SCAN predicts that MnGe in P213 has a DOS near EF (about ±0.2 eV) of 0.372 states/eV per atom, a spin polarisation near the Fermi level of -29.81 % and a maximum local spin moment of 2.318 Bohr magnetons. In the lab, MnGe (P213) shows an ordered moment of 1.81 μB (for Mn, in a model of a helix of constant moment, at 1.8 K, by neutron diffraction, on a powder). PBE gives BaCaNb2O6 in P4/mmm a DOS near EF (about ±0.2 eV) of 0.249 states/eV per atom.